Calculated properties

formula & symmetry & system & expt. & functional & remark & result \\
\hline
α-dicobalt silicide & - & - & - & r2SCAN & - & magnetic moment 0.49 μB/atom \\
BrClH$_{2}$Sr$_{2}$ & No. 99 & - & - & SevenNet-l3i5 (machine-learned potential) & - & shear modulus (Hill average) 17.16 GPa; Young's modulus (Hill average) 43.54 GPa; elastic constant C11 67.80 GPa; elastic constant C12 21.08 GPa; elastic constant C13 24.39 GPa; elastic constant C33 30.01 GPa \\
ordered Zr$_{0.5}$Ti$_{0.5}$O$_{2}$ & No. 119 & -0.5% [110] uniaxial strain & - & SevenNet-l3i5 (machine-learned potential) & - & lowest optical phonon at the zone centre (negative if imaginary) -160.0 cm⁻¹ \\
Mg$_{8}$S$_{4}$Se$_{3}$Te & No. 156 & biaxial ε$_{∥}$ = +0.75%, (0001) plane & - & LDA & - & electron effective mass 0.20 m_e \\
ordered Sc$_{0.75}$In$_{0.25}$N & No. 65 & -1% [001] uniaxial strain & - & SevenNet-0 (machine-learned potential) & - & volume 11.7 Å³/atom \\
HfMg$_{2}$O$_{6}$Si & No. 146 & - & - & PBE & - & elastic constant C33 225.0 GPa; elastic constant C44 74.67 GPa; Poisson's ratio (Hill average) 0.257; longitudinal speed of sound in a polycrystal 6.896 km/s; transverse speed of sound in a polycrystal 3.944 km/s; elastic Debye temperature 600.1 K \\
cubic strontium titanium oxide & - & - & highest zone-centre phonon = 546 cm⁻¹ (cubic perovskite, earlier experimental reports) & PBEsol & without LO-TO splitting & highest zone-center phonon 535 cm-1 \\
alpha-elemental iron & - & - & saturation moment per atom = 2.2 μB (bcc) & PBE & - & magnetic moment 2.25 μB/atom \\
Ba$_{2}$NbO$_{6}$Ru & No. 123 & biaxial ε$_{∥}$ = +3%, (110) plane & - & PBEsol & - & lattice constant a 4.070 Å; lattice constant c 8.251 Å; density 6.870 g/cm³; mean distance to the nearest neighbour 2.176 Å; shortest distance from O to its first shell of neighbours 2.000 Å; longest distance from O to its first shell of neighbours 2.125 Å \\
zinc silicon nitride & No. 187 & - & - & LDA & - & volume 11.2 Å³/atom \\
Ti6MgAlC2 & P4/mmm & - & - & MACE-MPA-0 (machine-learned potential) & - & lowest optical phonon at the zone centre (negative if imaginary) 135.0 cm⁻¹ \\
wurtzite MgS & P63mc & - & MgS (Fm-3m): highest zone-centre phonon = 240 cm⁻¹ (infrared spectroscopy) & PET-MAD-S 1.6 (machine-learned potential) & without LO-TO splitting & highest zone-center phonon 339 cm-1 \\
CHfN$_{2}$Ti$_{2}$ & No. 44 & - & - & LDA & - & density of states within about 0.2 eV of the Fermi level 0.361 states/eV per atom \\
Zn2SnSiO6 & R3 & -1.2% biaxial strain in the (0001) plane & - & PBE & - & volume 10.4 Å³/atom \\
Ge3Si3N8 & C2 & +2% biaxial strain in the (010) plane & - & PBEsol & - & longest distance from N to its first shell of neighbours 1.880 Å; strain normal to the (010) plane -2.164 % \\
HfMnNi$_{2}$O$_{6}$ & No. 146 & - & - & PET-OMat-S (machine-learned potential) & not the ground state; without LO-TO splitting & highest zone-center phonon 655 cm-1 \\
2H-SiC & P63mc & +2.4% biaxial strain in the (10-10) plane & unstrained SiC (2H, P63mc): band gap = 3.2 eV & RPBE & - & calculated band gap 2.24 eV \\
CoFeNbSi & No. 216 & +3% strain along [110], no Poisson relaxation & - & PBE & - & density of states within about 0.2 eV of the Fermi level 0.296 states/eV per atom; mean Fermi velocity 2.657 10⁵ m/s; spin polarisation near the Fermi level 90.76 %; largest spin moment on one atom 1.067 μB \\
As$_{3}$ClMgZr$_{2}$ & No. 123 & - & - & AM05 & - & volume 21.7 Å³/atom \\
AlOScSi & No. 166 & - & - & SevenNet-l3i5 (machine-learned potential) & - & formation energy -1.40 eV/atom \\
AuGa$_{2}$Li & No. 225 & - & - & SevenNet-0 (machine-learned potential) & - & lowest optical phonon at the zone centre (negative if imaginary) 78.99 cm⁻¹ \\
MoS$_{4}$Zr & No. 187 & - & - & GFN1-xTB (tight binding) & doubtful: it relaxed to a cell whose proportions differ from the given one's by over 8% & shear modulus (Hill average) 20.16 GPa; Young's modulus (Hill average) 53.70 GPa; elastic constant C11 128.0 GPa; elastic constant C12 54.69 GPa; elastic constant C13 17.11 GPa \\
trisodium antimonide & No. 25 & +2.4% [010] uniaxial strain & - & PBE & doubtful & density of states within about 0.2 eV of the Fermi level 0.229 states/eV per atom; mean Fermi velocity 6.474 10⁵ m/s \\
GeCrTe3 & - & sheet, +1% biaxial strain in its plane & - & PBE & - & mean distance to the nearest neighbour 2.621 Å; height between the outermost atoms 3.409 Å; shortest distance from Cr to its first shell of neighbours 2.782 Å; longest distance from Cr to its first shell of neighbours 2.782 Å \\
fluorite-type silicon dioxide & No. 225 & - & - & RPBE & doubtful: it includes the strain energy of another functional's geometry & energy relative to the P43212 structure 1387 meV/atom \\
YVB4 & Pbam & - & - & PBE & - & formation energy -0.71 eV/atom \\
O$_{6}$PbSrTi$_{2}$ & No. 44 & - & - & PBE & doubtful & hole mass (harmonic mean over directions) 1.484 m_e \\
Ba2ZrTiO6 & P4mm & -2% biaxial strain in the (110) plane & - & WC & - & calculated smallest direct gap 2.556 eV \\
PbF2 & Fm-3m & - & - & rSCAN & doubtful & lowest optical phonon at the zone centre (negative if imaginary) 108.9 cm⁻¹ \\
tetragonal potassium hexachlorostannate(IV) & - & - & - & rSCAN & - & calculated smallest direct gap 3.175 eV \\
GeZn$_{2}$ & No. 225 & - & - & r2SCAN & - & formation energy 0.08 eV/atom \\
AgZnGaAs2 & P2/m & - & - & LDA & - & density of states within about 0.2 eV of the Fermi level 0.295 states/eV per atom \\